Calculated properties

1. cubic GaN: revTPSS volume 11.6 Å³/atom; vs expt.: GaN (P63mc): volume = 11.52 Å³/atom (diffraction)
2. rhombohedral Li8PbO6 (space group R-3), under uniaxial strain of +0.8% in the [0001] direction: SevenNet-0+D3(BJ) (machine-learned potential) volume 9.1 Å³/atom; vs expt.: unstrained Li8PbO6 (R-3): volume = 9.24 Å³/atom (diffraction)
3. rhombohedral YSc3O6 (space group R3): SevenNet-0+D3(BJ) (machine-learned potential) volume 12.7 Å³/atom
4. rhombohedral Sn2BiTaO6 (space group R-3): SevenNet-0 (machine-learned potential) volume 15.3 Å³/atom
5. La3Si2 (space group P4/mbm), -2.4% biaxial strain in the (001) plane: SevenNet-l3i5 (machine-learned potential) volume 27.4 Å³/atom
6. rhombohedral ScAl3O6 (space group R3), biaxial ε_∥ = -1.5%, (0001) plane: rigid-ion Morse (force field) volume 9.0 Å³/atom
7. tetragonal Tl2Te5 (space group I4/m): PET-OMat-S+D3(BJ) (machine-learned potential) volume 33.7 Å³/atom
8. tetragonal SiGe2C (space group P-4m2): optB88-vdW volume 17.1 Å³/atom
9. Co2OS (space group P-4m2), no spin: DFT-PBE volume 12.1 Å³/atom
10. tetragonal Ni2SO (space group P4/mmm): PW91 (remark: doubtful) volume 11.3 Å³/atom
11. rhombohedral MgZnSn2O6 (space group R3), biaxial ε_∥ = +3%, (11-20) plane: SevenNet-0 (machine-learned potential) volume 12.2 Å³/atom
12. rhombohedral TaAsI (space group R3m), at p = 1 GPa: PBE+D3(BJ) volume 22.2 Å³/atom
13. diamond cubic Si (space group Fd-3m): vdW-DF2 volume 21.7 Å³/atom; vs expt.: volume = 20.02 Å³/atom (diffraction)
14. cubic Si7Ge (space group P-43m): GFN1-xTB (tight binding) volume 22.3 Å³/atom
15. tetragonal BaSrTi2O6 (space group P4/mmm), under uniaxial strain of +0.75% in the [001] direction: rigid-ion Morse (force field) volume 12.5 Å³/atom
16. monoclinic Cd3TeO6 (space group P21/c), biaxial ε_∥ = -1.5%, (010) plane: DFT-PBEsol volume 12.4 Å³/atom